Computed values

MgB2ZrO6 in R-3, -2.25% biaxial strain in the (0001) plane
functional: GGA-PBEsol
remark: doubtful
CBM effective mass: 2.53 m_0

Cu$_2$ScGaO$_4$ in P$\bar{3}$m1, trigonal
functional: rSCAN
CBM effective mass: 0.48 m_0

Nb$_4$C$_3$Si MAX phase
functional: PET-OMAD-S (machine-learned potential)
volume per atom: 12.4 Å³/atom

WAsBi in Pmn2$_1$, orthorhombic
functional: PET-OMAD-S (machine-learned potential)
shear modulus (VRH average): 55.30 GPa
polycrystalline Young's modulus (Hill): 142.2 GPa

zinc-blende GaAs in F-43m, +3% biaxial strain in the (001) plane
functional: GGA-PBE
remark: doubtful: the gap is so narrow that the bands may be crossed or inverted
computed lowest direct band-gap energy E$_{dir}$: 0.043 eV
measured: unstrained GaAs (sphalerite, F-43m): band gap 1.43 eV (at Γ)

YSc2InN4 in I4/mmm, +6.75% shear strain between [110] and [001]
functional: HSEsol
computed band gap: 1.53 eV

iron platinum in Pm$\bar{3}$m, cubic, cell parameters taken from FeCo
functional: GGA-PBE
D(E) averaged from about 0.2 eV below to about 0.2 eV above E$_F$: 1.304 states/eV per atom
average v$_F$: 3.811 10⁵ m/s
spin polarization near the Fermi level: -42.25 %
highest spin moment of any atom: 2.441 μ_B
measured: unstrained FePt (P4/mmm): ordered moment 2.8 μB (for Fe)

cadmium germanium nitride in P$\bar{6}$m2, hexagonal
functional: rev-vdW-DF2
remark: doubtful
average v$_F$: 3.045 10⁵ m/s